{"compound": "rhombohedral CSi9", "space_group": "No. 160", "method": "PET-OMAD-S (machine-learned potential)", "G_VRH [GPa]": 53.13, "Hill-averaged Young's modulus [GPa]": 134.8, "c11 [GPa]": 163.6, "c12 [GPa]": 58.98, "c13 [GPa]": 54.74, "c33 [GPa]": 215.8}
{"compound": "Fe3C2Ge", "space_group": "P63/mmc", "method": "PET-OMat-S (machine-learned potential)", "G_VRH [GPa]": 37.56, "Hill-averaged Young's modulus [GPa]": 105.2, "c11 [GPa]": 285.6, "c12 [GPa]": 156.1, "c13 [GPa]": 126.3, "c33 [GPa]": 220.5}
{"compound": "rhombohedral ZnTlGaO4", "space_group": "No. 160", "method": "SevenNet-l3i5+D3(BJ) (machine-learned potential)", "G_VRH [GPa]": 42.35, "Hill-averaged Young's modulus [GPa]": 116.0, "c11 [GPa]": 198.8, "c12 [GPa]": 120.5, "c13 [GPa]": 117.7, "c33 [GPa]": 219.8}
{"compound": "monoclinic Zr2TaMoC4", "space_group": "No. 12", "method": "PET-OMat-S (machine-learned potential)", "G_VRH [GPa]": 178.9, "Hill-averaged Young's modulus [GPa]": 438.8, "Poisson's ratio from the Hill-averaged bulk and shear moduli": 0.226, "longitudinal acoustic velocity (polycrystalline average) [km/s]": 7.526, "polycrystalline transverse sound velocity [km/s]": 4.477, "θD^el [K]": 648.2}
{"compound": "cubic cadmium sulfide (CdS)", "space_group": "No. 216", "system": "with the lattice vectors of CdSe", "method": "PET-OMat-S+D3(BJ) (machine-learned potential)", "G_VRH [GPa]": 17.92, "Hill-averaged Young's modulus [GPa]": 44.89, "c11 [GPa]": 45.27, "c12 [GPa]": 22.72, "c44 [GPa]": 24.44, "Poisson's ratio from the Hill-averaged bulk and shear moduli": 0.253, "observed": "unstrained CdS (P63mc): shear modulus 15 GPa; unstrained CdS (hexagonal, P63mc): Young's modulus 42 GPa (polycrystal, 293 K), Poisson's ratio 0.38 (polycrystal, 293 K)"}
{"compound": "monoclinic In6N5As", "space_group": "No. 8", "method": "PET-MAD-S 1.6 (machine-learned potential)", "G_VRH [GPa]": 43.92, "Hill-averaged Young's modulus [GPa]": 116.8, "Poisson's ratio from the Hill-averaged bulk and shear moduli": 0.330, "calculated Vickers hardness (empirical relation) [GPa]": 6.632, "longitudinal acoustic velocity (polycrystalline average) [km/s]": 5.096, "polycrystalline transverse sound velocity [km/s]": 2.566}
{"compound": "tetragonal Al5PAs4", "space_group": "No. 82", "method": "MACE-MPA-0 (machine-learned potential)", "G_VRH [GPa]": 37.58, "Hill-averaged Young's modulus [GPa]": 98.64, "c11 [GPa]": 128.6, "c12 [GPa]": 61.94, "c13 [GPa]": 71.72, "c33 [GPa]": 120.9}
{"compound": "tetragonal SnSi3", "space_group": "No. 115", "method": "revTPSS", "G_VRH [GPa]": 45.92, "Hill-averaged Young's modulus [GPa]": 114.5, "c11 [GPa]": 144.2, "c12 [GPa]": 29.05, "c13 [GPa]": 52.20, "c33 [GPa]": 122.2}
{"compound": "tetragonal Mg2CuZnO4", "space_group": "No. 123", "method": "MACE-MPA-0 (machine-learned potential)", "G_VRH [GPa]": 78.34, "Hill-averaged Young's modulus [GPa]": 203.0, "c11 [GPa]": 235.7, "c12 [GPa]": 128.2, "c13 [GPa]": 125.6, "c33 [GPa]": 262.4}
{"compound": "cubic lead hafnate", "space_group": "No. 221", "method": "PBEsol", "G_VRH [GPa]": 92.79, "Hill-averaged Young's modulus [GPa]": 237.8, "c11 [GPa]": 357.7, "c12 [GPa]": 93.17, "c44 [GPa]": 72.96}
{"compound": "tetragonal LiZnVS4", "space_group": "No. 82", "system": "at a pressure of 0.5 GPa", "method": "MACE-MPA-0+D3(BJ) (machine-learned potential)", "G_VRH [GPa]": 13.35, "Hill-averaged Young's modulus [GPa]": 35.32, "c11 [GPa]": 45.72, "c12 [GPa]": 21.27, "c13 [GPa]": 29.37, "c33 [GPa]": 51.78}
{"compound": "tetragonal La2AuZn", "space_group": "No. 123", "method": "PET-OMat-S (machine-learned potential)", "G_VRH [GPa]": 19.41, "Hill-averaged Young's modulus [GPa]": 51.69, "c11 [GPa]": 81.61, "c12 [GPa]": 44.86, "c13 [GPa]": 40.27, "c33 [GPa]": 57.19}
{"compound": "hexagonal Rb2ThF6", "space_group": "No. 189", "system": "with the lattice vectors of K2ThF6", "method": "SevenNet-0 (machine-learned potential)", "G_VRH [GPa]": 20.63, "Hill-averaged Young's modulus [GPa]": 55.78, "c11 [GPa]": 86.96, "c12 [GPa]": 56.20, "c13 [GPa]": 37.45, "c33 [GPa]": 130.8}
{"compound": "trigonal HfTi5N6", "space_group": "No. 162", "method": "MACE-MPA-0 (machine-learned potential)", "G_VRH [GPa]": 140.4, "Hill-averaged Young's modulus [GPa]": 359.2, "c11 [GPa]": 488.5, "c12 [GPa]": 145.1, "c13 [GPa]": 156.9, "c33 [GPa]": 543.5}
{"compound": "B20 cobalt monosilicide", "space_group": "No. 198", "method": "PBEsol", "G_VRH [GPa]": 126.7, "Hill-averaged Young's modulus [GPa]": 323.7, "c11 [GPa]": 405.8, "c12 [GPa]": 160.5, "c44 [GPa]": 129.5, "observed": "C11 354.3 GPa (single crystal, 6.5 K, sound velocities), C12 133.2 GPa (single crystal, 6.5 K, sound velocities), C44 115.9 GPa (single crystal, 300 K)"}
{"compound": "tetragonal Fe2Pt3Mn3", "space_group": "No. 115", "method": "PET-OMat-S (machine-learned potential)", "remark": "not the ground state", "G_VRH [GPa]": 70.30, "Hill-averaged Young's modulus [GPa]": 169.7, "c11 [GPa]": 165.2, "c12 [GPa]": 115.2, "c13 [GPa]": 44.80, "c33 [GPa]": 148.6}